First-principles data

With r2SCAN meta-GGA, we obtain for takedaite (tricalcium diborate) a net magnetic moment μ of 0.0 μ_B/atom.
Calculations on SrCuP (space group P63/mmc, #194) with r2SCAN meta-GGA yield a formation enthalpy of -1.0 eV atom⁻¹.
With r2SCAN meta-GGA, we obtain for Sc3MgAg4 (space group P4/mmm, #123) an elastic shear modulus of 33 GPa and a tensile modulus of 87 GPa.
With r2SCAN+rVV10, we obtain for the Ag2HgSnS4 (101) surface (space group I-42m, #121) a specific surface energy of 0.5 J m-2.
With r2SCAN meta-GGA, we obtain for corundum-type indium sulphide a net magnetic moment μ of 0.0 μ_B/atom.
With r2SCAN+U, at the ground state's structure, we obtain for SrLaScO4 (space group Cmc21, #36) an estimated energy of the trivalent cerium 5d state below the bottom of the conduction band of 0.05 eV.
Calculations on CaNi(SO4)2 (space group C2/m, #12) with a learned potential, harmonic, on a structure that the potential relaxed and DFT didn't yield a wavenumber of the lowest-lying q = 0 optical phonon computed with an ML potential (negative for an unstable mode) of -12 1/cm, a MLIP highest zone-center phonon frequency without the non-analytical correction of 1283 1/cm, a minimum phonon frequency over cell-doubling q-points with a machine-learned interatomic potential (negative values denote imaginary frequencies) of -63 1/cm, a wavenumber of the largest imaginary mode from a machine-learned force field (written as negative, 0 if absent) of -63 1/cm and a phonon ω_max (MLIP) of 1297 1/cm.
With r2SCAN meta-GGA, we obtain for Sc2Rh5SiB2 (space group P4/mbm) an elastic shear modulus of 109 GPa and a tensile modulus of 281 GPa.
Calculations on FeCo3Ni3 (space group R3m) with r2SCAN meta-GGA yield an average volume per atom of 11 Å3/atom.
With r2SCAN meta-GGA, we obtain for the K3Ca2BiO6 (131) surface (space group C2/m, #12) a specific surface energy of 0.6 J m-2.
With r2SCAN meta-GGA, we obtain for cubic Y2O3 (space group Ia-3) a net magnetic moment μ of 0.0 μ_B/atom.
With r2SCAN meta-GGA, we obtain for the La7Cu16ScO32 (100) surface (space group C2, #5) a specific surface energy of 1.2 J m-2.
With r2SCAN+rVV10, we obtain for Zr3GeTe3 (space group I4132, #214) a K_0 of 69 GPa.
Calculations on HoGa (space group Cmcm, #63) with r2SCAN meta-GGA (remark: another defect is cheaper) yield a lowest antisite pair formation energy of 3.63 eV.
Calculations on Ag3InF6 (space group P21/c) with HSE06 hybrid DFT yield a theoretical E_g of 2.7 eV.
Calculations on Ba3Ta5O15 (space group P4/mbm, #127) with r2SCAN meta-GGA (remark: with most of the surface rearranged) yield an elongation of the crystal's equilibrium form of 1, a Wulff shape flatness of 1.196, a mean surface energy of the equilibrium morphology of 1.14 J m-2, a formation energy of a 5 nm nanoparticle of -3.135 eV atom⁻¹ and a sphericity of the Wulff shape of 0.91.
Calculations on SmPt3B (space group P4mm, #99) with r2SCAN meta-GGA (remark: 4f moments left out) yield a net magnetic moment μ of 0.0 μ_B/atom.
With r2SCAN meta-GGA, we obtain for hexagonal rhenium diboride a formation enthalpy of -0.5 eV atom⁻¹.
Calculations on Ag3SiTe4 (space group I-42m, #121) with r2SCAN+rVV10 yield an elongation of the crystal's equilibrium form of 1, a Wulff shape flatness of 1.02, a Wulff area fraction of the main facet family of 32 %, a mean surface energy of the equilibrium morphology of 0.383 J m-2, a formation energy of a 5 nm nanoparticle of 0.040 eV atom⁻¹ and a sphericity of the Wulff shape of 0.97.
Calculations on Ta2S (space group Pbcm) (pH: 7) with a Pourbaix diagram (r2SCAN, with tabulated energies of ions and oxides) yield a ΔG_pbx (pH 7, 0 V) of 2.00 eV atom⁻¹, an atomic fraction lost to dissolution or gas evolution at pH 7 and 0 V (excluding O and H) of 33 % and a volume of O-bearing solid corrosion products normalized to the volume of material consumed (pH 7, 0 V) of 1.6.
With r2SCAN meta-GGA, we obtain for LuTiSi (space group P4/nmm, #129) a net magnetic moment μ of 0.2 μ_B/atom.
With r2SCAN meta-GGA, we obtain for VNiAl (space group Cmcm, #63) a formation enthalpy of -0.5 eV atom⁻¹.
Calculations on CaCuSeF (space group P4/nmm) with r2SCAN meta-GGA yield a calculated density of 5.13 g/cm^3, a decomposition energy ΔE_d (compound minus competing phases) of 11 meV atom⁻¹ and an energy of cohesion of 4.57 eV atom⁻¹.
Calculations on Au3Bi5Sb (space group P31m) with r2SCAN meta-GGA yield a K_0 of 46 GPa.